With r2SCAN+rVV10, we obtain for tetragonal NaAgIn2Se4 in I-4 a V/N of 29 Å3/atom.
With r2SCAN meta-GGA, we obtain for monoclinic K2CuAuBr6 in P21/c a theoretical density of 4.42 g cm⁻³, an E_hull (compound itself excluded from the hull) of 7 meV atom⁻¹ and an energy of cohesion of 2.71 eV per atom.
With r2SCAN+rVV10, we obtain for orthorhombic KOH·4H2O in Amm2 a V/N of 8 Å3/atom. Measurements on KH9O5 (P21/c) find a volume of 9.34 Å³/atom (diffraction).
With r2SCAN meta-GGA, we obtain for scheelite SrWO4 in I41/a a theoretical density of 6.33 g cm⁻³, an E_hull (compound itself excluded from the hull) of -122 meV atom⁻¹ and an energy of cohesion of 6.41 eV per atom. Experiment gives it a density of 6.372 g/cm³ (tetragonal, X-ray).
Calculations on triclinic CsPbBiF6 in P-1 with HSE06 hybrid DFT yield a computed electronic band gap of 5.8 eV.
Calculations on monoclinic Zr4I5Br3 in Pm with HSEsol yield a computed electronic band gap of 0.9 eV.
Calculations on NaCuS in Pnma with HSE06 hybrid DFT yield a computed smallest valence-to-conduction band separation at the same k-point of 2.72 eV and a theoretical density of 2.85 g cm⁻³.
Calculations on SrPt2Ge2 in I4/mmm with r2SCAN meta-GGA yield a V/N of 20 Å3/atom.
With r2SCAN meta-GGA, we obtain for tetragonal NaAgO in P42/ncm a net spin moment of 0.0 Bohr magnetons per atom.
With r2SCAN meta-GGA, we obtain for trigonal Na2NiC2 in P-3m1 a heat of formation of 0.1 eV per atom.
Calculations on monoclinic GdMoO4Cl in C2/m with r2SCAN meta-GGA yield a net spin moment of 0.0 Bohr magnetons per atom.
With r2SCAN+U, we obtain for orthorhombic nickel selenite (NiSeO3) in Pnma a V/N of 11 Å3/atom.
With HSE06 hybrid DFT, we obtain for KZnSb in P63/mmc a computed electronic band gap of 1.3 eV.
With r2SCAN+U, we obtain for trigonal BaFeO3 in P-3m1 a largest atom-resolved magnetic moment of 3.89 μB, a magnetisation μ_0M of 0.00 T and an energy change from FM to the most stable non-FM ordering of -96 meV per magnetic atom. Measurements on BaFeO3 (cubic perovskite, Pm-3m) find a saturation moment per atom of 0.7 μB (powder, in a saturating field, magnetisation).
With r2SCAN meta-GGA, we obtain for vacancy-ordered double perovskite cesium tellurium iodide a theoretical density of 4.55 g cm⁻³, an E_hull (compound itself excluded from the hull) of -83 meV atom⁻¹ and an energy of cohesion of 2.19 eV per atom. Experimentally, it has a density of 4.83 g/cm³ (K2PtCl6 type, calculated from X-ray cell, X-ray powder diffraction).
Calculations on Mn2GeO5 in Pmmn with r2SCAN+U+rVV10 yield a net spin moment of 0.0 Bohr magnetons per atom.